Calculated properties

Crystal, Symmetry, System, Theory, Remark, Result, experiment
tetragonal CuRu₂Ta, I-4m2, -, r²SCAN+rVV10, -, calculated bandgap energy 0.00 eV, -
tetragonal Ru₂TiSb, P4/mmm, -, DFT (PBEsol), -, lowest q = 0 optical phonon frequency ν_opt (minus sign if imaginary) 115.2 cm-1, -
orthorhombic Cd₃MgSe₂S₂, Cmm2, -, WC, -, orientationally averaged effective hole mass (harmonic average) 0.337 m_e; maximum zone-centre vibrational frequency of the computational cell 331.3 cm-1, -
1T-HfS2, P-3m1, -0.75% biaxial strain in the (0001) plane, r²SCAN+D3(BJ), -, unit cell dimension a 3.593 Å; cell length c 5.883 Å; ρ 6.126 g/cm3; mean nearest-neighbour (NN) spacing 2.528 Å; min. Hf–1NN distance 2.528 Å; first-shell Hf bond distance (max.) 2.528 Å, "unstrained HfS2 (1T, P-3m1): a = 3.63, c = 5.854 Å; unstrained HfS2 (hexagonal, P-3m1): density 6.03 g/cm³ (theoretical density)"
TiPtS2Se2, P-3m1, at 6 GPa, r²SCAN+D3(BJ), -, DOS within ~0.2 eV of E_F 0.202 states/eV per atom, -
AcTlSe2, R-3m, -, PET-OMat-S (machine-learned potential), without LO-TO splitting, ω_max(Γ) 135 cm-1, -
tetragonal FePdOTe, P4/nmm, -0.5% uniaxial strain along [110], optB88-vdW+U, -, total magnetic moment per atom 1.03 Bohr magnetons per atom, -
CsSnSb, P3m1, -, HSE06 hybrid DFT, -, calculated bandgap energy 0.43 eV, -
tetragonal In₅AlNi₂Ir₄, I4/mmm, -, HSEsol, -, calculated bandgap energy 0.00 eV, -
monoclinic InNaMg₂Se₄, Cm, on the lattice of Mg2AgInSe4, HSE06 hybrid DFT, -, mean nearest-neighbour (NN) spacing 2.564 Å; average Na-site bond length (4 nearest neighbors) 2.718 Å, -
monoclinic ScYGe₂O₇, C2, -2.4% biaxial strain in the (001) plane, HSE06 hybrid DFT, -, calculated bandgap energy 6.15 eV, -
tetragonal InAuNi₂, P4/mmm, -, HSE06 hybrid DFT, doubtful, DOS within ~0.2 eV of E_F 0.191 states/eV per atom; Fermi velocity averaged over the Fermi surface 6.257 10⁵ m/s, -
orthorhombic Sn₄Ga₂Au₂SrBa, Amm2, -, HSE06 hybrid DFT, -, formation energy per atom -0.53 eV per atom, -
Lu2PdAg, P4/mmm, +0.5% uniaxial strain along [110], MACE-MPA-0 (machine-learned potential), -, volume per atom 21.6 Å^3/atom, -
LuAl, Pm-3m, -0.8% uniaxial strain along [001], r2SCAN meta-GGA, doubtful: the differences between the cells may be largely numerical noise or rounding, lowest q = 0 optical phonon frequency ν_opt (minus sign if imaginary) 240.1 cm-1, -
orthorhombic NbKO₃, Amm2, -2.4% biaxial strain in the (001) plane, r2SCAN meta-GGA, -, "lowest q = 0 optical phonon frequency ν_opt (minus sign if imaginary) 184.4 cm-1; relative permittivity ε_r (electronic contribution, averaged over directions) 4.821; mean long-wavelength refractive index 2.196", "unstrained NbKO3 (Amm2): electronic permittivity 4.5 (single crystal, at 1060 nm, square of refractive index at 1.06 um), refractive index 2.3"
NaInBr4, I-4, -, DFT (PBEsol), -, volume per atom 38.4 Å^3/atom, NaInBr4 (P212121): volume 32.80 Å³/atom (diffraction)
rhombohedral Cd₃BeS₂Se₂, R3m, -, r2SCAN meta-GGA, -, volume per atom 24.1 Å^3/atom, -
monoclinic B₂Al₂NP₃, C2, -, SCAN, doubtful: it includes the strain energy of another functional's geometry, formation energy per atom -0.50 eV per atom, -
MgV2Cl6, C2/m, -, r²SCAN+D3(BJ), not the ground state, unit cell dimension a 13.09 Å; lattice constant b 3.618 Å; cell length c 8.500 Å; ρ 2.885 g/cm3; mean nearest-neighbour (NN) spacing 2.484 Å; β (conventional cell) 104.3 deg, -
tetragonal Lu₄SiGe₃S₄, I-42m, -, r2SCAN meta-GGA, -, formation energy per atom -1.44 eV per atom, -
L12 Ni₃Ge, -, -, rev-vdW-DF2, -, lowest q = 0 optical phonon frequency ν_opt (minus sign if imaginary) 160.0 cm-1, -
Ag2SiS3, Cc, -, HISS, -, θ_D from elastic constants 239.2 K, -
zinc-blende CdS, -, -, PET-MAD-S 1.6 (machine-learned potential), -, longitudinal sound speed in the polycrystalline material 4.100 km/s; shear sound speed (polycrystalline) 1.742 km/s; θ_D from elastic constants 199.5 K, "CdS (P63mc): transverse speed of sound 1.8 km/s (300 K); CdS (wurtzite, P63mc): longitudinal speed of sound 4.24 km/s, Debye temperature 219 K (0 K)"